Calculated properties

Q: What does HSE06+D3 give for orthorhombic SnSCNF in Pnma?
A: The cell volume per atom is 19.3 Å3/atom.

Q: What does DFT (r2SCAN) give for tetragonal PtLaSr2 in P4/nmm?
A: The E_f is -0.64 eV per atom.

Task: estimate the r2SCAN+U result for tetragonal VGdO4 in I4_1/a.
Answer: E_f -3.16 eV per atom

Task: estimate the r2SCAN+rVV10 result for SnBi in I-4m2.
Answer: shear modulus of elasticity 15 GPa and elastic modulus 42 GPa

Q: What does DFT (r2SCAN) give for monoclinic ZnNi3Y4 in Pm?
A: The cell volume per atom is 20.8 Å3/atom.

Task: estimate the DFT (r2SCAN) result for the (103) surface of Ru2SiB2 in I4/mmm.
Answer: work function 4.62 eV

Task: estimate the DFT (r2SCAN) result for the (131) surface plane of orthorhombic Pt5Ni in Cmmm.
Answer: work function 5.43 eV

Q: What does DFT (r2SCAN) give for interstitial H in orthorhombic Al9Ir3Dy2 in Cmcm (remark: 4f moments left out)?
A: The binding energy E_b of one inserted H atom is 0.46 eV, the change in cell volume induced by one extra hydrogen atom is 0.9 Å3 and the change in total magnetization of the cell upon insertion of one H atom is 0.00 μ_B.

Q: What does r2SCAN+rVV10 give for cubic Sn4CuS8 in F-43m?
A: The shear modulus of elasticity is 27 GPa and the elastic modulus is 70 GPa.

Q: What does DFT (r2SCAN) give for interstitial H in hexagonal Zr10Si3Sb3 in P-62m?
A: The binding energy E_b of one inserted H atom is 0.57 eV, the change in cell volume induced by one extra hydrogen atom is 1.7 Å3 and the change in total magnetization of the cell upon insertion of one H atom is 0.00 μ_B.

Task: estimate the DFT (PBEsol) result for orthorhombic Si2Se in Cmcm.
Answer: net magnetic moment μ 0.00 μB per atom

Task: estimate the DFT (r2SCAN) result for tetragonal Ir4Fe5 in I4/mmm.
Answer: density 14.65 g/cc, energy relative to the most stable decomposition products 138 meV atom⁻¹, E_coh 5.81 eV per atom and total DOS at the Fermi energy 0.76 per eV per atom

Task: estimate the DFT (r2SCAN) result for orthorhombic GaTi2Si3 in Amm2.
Answer: cell volume per atom 14.6 Å3/atom

Task: estimate the DFT (r2SCAN) result for the (20-21) surface plane of hexagonal RuNi3Sc2 in P6_3/mmc.
Answer: surface energy 2.09 J/m2

Q: What does DFT (r2SCAN) give for the (111) surface of Lu7Bi8ZrO32 in I222?
A: The surface energy is 0.93 J/m2.

Task: estimate the DFT (r2SCAN) result for trigonal GeSiO4 in P3_121.
Answer: cell volume per atom 13.0 Å3/atom

Task: estimate the PBEsol ΔSCF, scaled to measurement result for YZrF7 in P21 (remark: in a strongly distorted host).
Answer: est. first 4f-to-5d transition energy of Ce(III) in absorption 4.20 eV

Task: estimate the DFT (PBEsol) result for the (201) surface of YRhO3 in Pnma.
Answer: surface energy 1.74 J/m2

Task: estimate the DFT (r2SCAN) result for the (0001) surface plane of trigonal WTi2 in P-3m1.
Answer: surface energy 2.25 J/m2

Task: estimate the DFT (r2SCAN) result for monoclinic WMgO4.
Answer: E_f -2.65 eV per atom
As measured, it has a formation enthalpy of -1516 kJ/mol, or -2.619 eV/atom (298 K).

Q: What does DFT (PBEsol) give for WC-type NbN in P-6m2?
A: The bulk modulus B is 339 GPa.
Experimentally, NbN (hexagonal epsilon-NbN, P63/mmc) has a bulk modulus of 360 GPa (powder, synchrotron XRD in diamond-anvil cell).

Task: estimate the DFT (r2SCAN) result for the (100) surface of Hg2Cd2ZnTe5 in C2.
Answer: ionization potential 5.16 eV

Q: What does r2SCAN+rVV10 give for triclinic VIn7Se20 in P1?
A: The E_f is -0.45 eV per atom.

Q: What does RPBE give for the (101) surface plane of orthorhombic AlPd2Pr in Pnma (remark: on (101), next to Pd and Pr)?
A: The final-state energy E_FS for H2S dissociation (adjacent fragments, RPBE) is -1.55 eV.

Q: What does DFT (r2SCAN) give for a neutral O vacancy defect in pyrochlore Cd2Sb2O7?
A: The change in total cell magnetization due to one vacancy is 0.00 μ_B.

Q: What does DFT (r2SCAN) give for the (010) surface of ZnAlPS in Pca21?
A: The surface energy is 0.41 J/m2.

Q: What does hybrid DFT (HSE06) give for tetragonal Hg2GeSiP4 in I-4?
A: The theoretical minimum direct band gap is 1.42 eV and the theoretical E_g (with SOC) is 1.41 eV.

Q: What does RPA, on RPBE's structures give for the (110) surface plane of tetragonal AlFe8 in I4/mmm (sites: 1)?
A: The RPA adsorption energy of H is -0.52 eV, the RPA adsorption energy of N is -0.03 eV and the ΔΔE_ads(H − N) at the RPA level is -0.49 eV.

Q: What does DFT (r2SCAN) give for cubic Cu3Ni in Pm-3m?
A: The shear modulus of elasticity is 59 GPa and the elastic modulus is 159 GPa.

Q: What does DFT (r2SCAN) give for the (0001) surface of Mg3Au2Zn in P-3m1 (remark: perhaps lowered by a distortion)?
A: The surface energy is 0.88 J/m2.

Q: What does r2SCANh give for Be8SnGe7As4P12 in P1?
A: The net magnetic moment μ is 0.00 μB per atom.

Q: What does the study of adsorption in HSE06 (starting from r2SCAN's structures) give for the (001) surface of HfCuGe in Pnma?
A: The ΔE_O* (HSE06) is -2.333 eV.